Simulation summary

We ran PBE on a film with its surfaces parallel to the (001) planes of B₄Fe₂Mo (≈12-Å-thick layer) and found that its magnetic moment is 0.3 μB per atom. We ran PBEsol+D3(BJ) on the AsIn₅P₂Sb₂ (11-20) surface (R3m, rhombohedral) (8.7 Å thin film) and found that its electron affinity is 3.8 eV. We ran PBE on Al₃Ba₃Ge₂Si (R32, rhombohedral) and found that its formation energy is -0.4 eV per atom. We ran SevenNet-l3i5 (machine-learned potential) on the ordered Zr₀.₅Ti₀.₅Si (100) surface (Pmn2₁, orthorhombic) (3.7 Å thin film) and found that its surface energy is 1.9 J/m². When GaAl5PSb5 (Pm) is calculated with PBE, the volume is 28 Å³ per atom. When a neutral interstitial lithium atom in IrO₅W (Amm2, orthorhombic) (supercell size: 28 atoms) is calculated with LAK, the density of states within about 0.4 eV of the Fermi level is 0.263 states/eV per atom. We ran PBEsol on a manganese dopant on a tungsten site in ReW (Cmmm, orthorhombic) (x_Mn = 25%) and found that its lattice constant a is 3.074 Å, its lattice constant b is 4.385 Å, its lattice constant c is 4.374 Å, its mean distance from the doped site to its 8 nearest neighbours is 2.675 Å and its change in volume per atom is -2.914 %. When the (11-20) surface of Ti2InC (P63/mmc) (7.8 Å film) is calculated with PBE (remark: doubtful: it includes the strain energy of another functional's geometry), the surface energy is 2.3 J/m². We ran PET-OMat-S (machine-learned potential) on CdMg₂Se₆Zn₃ (P31m, trigonal) and found that its volume is 26 Å³ per atom. We ran rev-vdW-DF2 on a 2D sheet of ordered SnS₀.₅Se₀.₅ (Pmc2₁, orthorhombic) (layer count 1) and found that its cleavage energy is 0.5 J/m². When LaLiP₂Sn (Pmmm, orthorhombic) is calculated with PBEsol, the formation energy is -0.8 eV per atom. When dhcp palladium (P6₃/mmc, hexagonal) (biaxially strained by +1% in the (0001) plane) is calculated with PBE, the lattice constant a is 2.807 Å and the lattice constant c is 9.104 Å. When AlAs₂Ga₄P₂Sb (Cm, monoclinic) is calculated with GFN1-xTB (tight binding), the energy of mixing from Ga4AlAs4Sb and Ga4AlP4Sb in the Cm structure is -18.52 meV/atom. When the beta-mercuric sulfide (110) surface (F-43m, cubic) (22.9 Å thin film) is calculated with LAK (remark: doubtful: it includes the strain energy of another functional's geometry), the surface energy is 0.3 J/m². When CaF2-type nickel disilicide is calculated with PBE, the density of states within about 0.2 eV of the Fermi level is 0.295 states/eV per atom and the mean Fermi velocity is 6.606 10⁵ m/s. We ran PBEsol on the rock-salt tin antimonide (001) surface (9.1 Å thin film) and found that its density of states within about 0.2 eV of the Fermi level is 0.600 states/eV per atom. When H-lanthanum borate is calculated with PBE, the volume is 13 Å³ per atom. As measured, LaBO3 (P21/m) has a volume of 12.86 Å³/atom (diffraction). When a neutral indium vacancy in InPS₄ (I-4, tetragonal) (supercell size: 30 atoms) is calculated with PBEsol, the mean outward shift of the defect site's first shell of neighbours is -0.408 Å and the largest shift of a host atom is 1.741 Å. When TaNbTiVSe8 (P-1) is calculated with r²SCAN, the density of states within about 0.4 eV of the Fermi level is 0.421 states/eV per atom, the spin polarisation near the Fermi level is 53.03 % and the largest spin moment on one atom is 1.869 μB. When a (10-10) film of Sr2MgH6 (about 9 Å thick (on the ordered crystal's own axes), with Cl for the outermost H) is calculated with PBE, the calculated smallest direct gap is 2.321 eV. We ran LDA on a neutral nickel-on-silicon antisite (4-fold site) in CoNiSi₄ (R-3m, rhombohedral) (supercell size: 24 atoms) and found that its density of states within about 0.4 eV of the Fermi level is 0.365 states/eV per atom. We ran PBE on Ni4GeSi3 (R3) and found that its density of states within about 0.4 eV of the Fermi level is 0.384 states/eV per atom. When Fe₇Nb₆ (R-3m, rhombohedral) is calculated with r²SCAN (remark: doubtful), the formation energy is 0.0 eV per atom. We ran RPBE on a bismuth dopant on a selenium site in HgMg₂S₂Se (P3m1, trigonal) (1 out of 4) (remark: doubtful: it includes the strain energy of another functional's geometry) and found that its substitution energy is 2.0 eV.